Simulation summary

With PBE+D3, we obtain for monoclinic Eu2W3O12 (C2/c) (remark: D3 may have made this false) a unit-cell parameter a of 7.720 angstrom, a b lattice parameter of 11.564 angstrom, a c-axis length of 11.581 angstrom and an angle between the a and c axes of 109.71 deg.
With PBE, we obtain for ZrPt (Cmcm) a unit-cell parameter a of 3.446 angstrom, a b lattice parameter of 10.419 angstrom and a c-axis length of 4.315 angstrom.
With MS2, we obtain for 1T-SnSe2 a unit-cell parameter a of 3.841 angstrom and a c-axis length of 6.610 angstrom. Experiment gives SnSe2 (P-3m1) a = 3.81, c = 6.14 Å (single crystal).
Calculations on Bi12TiO20 (I23) with r2SCAN+D4 yield a unit-cell parameter a of 10.164 angstrom. In the lab, it shows a = 10.177 Å (sillenite, single crystal).
With optB86b-vdW, we obtain for C14 TaFe2 a unit-cell parameter a of 4.722 angstrom and a c-axis length of 7.792 angstrom. When it is measured, a = 4.81, c = 7.86 Å (C14).
Calculations on monoclinic ZrSe3 (P21/m) with r2SCAN yield a unit-cell parameter a of 5.481 angstrom, a b lattice parameter of 3.777 angstrom and a c-axis length of 9.739 angstrom. As measured, it has a = 5.415, b = 3.753, c = 9.473 Å (295 K, powder X-ray diffraction, on the paper's own axes).
Calculations on zinc-blende BAs with vdW-DF2 yield a unit-cell parameter a of 4.905 angstrom. Experimentally, it has a = 4.777 Å.
Calculations on KZn4(BO3)3 (P2/c) with HSEsol yield a unit-cell parameter a of 6.889 angstrom, a b lattice parameter of 4.966 angstrom, a c-axis length of 12.519 angstrom and an angle between the a and c axes of 93.47 deg.
With rVV10, we obtain for rock-salt CaSe a unit-cell parameter a of 5.959 angstrom. When CaSe (Fm-3m) is measured, a = 5.924 Å.
Calculations on zinc-blende AlP (F-43m) with HSE06 yield a unit-cell parameter a of 5.479 angstrom. In experiments on it, a = 5.45 Å (300 K).
With optB86b-vdW, we obtain for tetragonal KAg2SbS4 (I-42m) a unit-cell parameter a of 6.874 angstrom and a c-axis length of 8.422 angstrom. When it is measured, a = 6.886, c = 8.438 Å (crystal structure determination).
With BEEF-vdW, we obtain for zircon-type BiVO4 a unit-cell parameter a of 7.426 angstrom and a c-axis length of 6.517 angstrom. In experiments on it, a = 7.3, c = 6.457 Å (powder).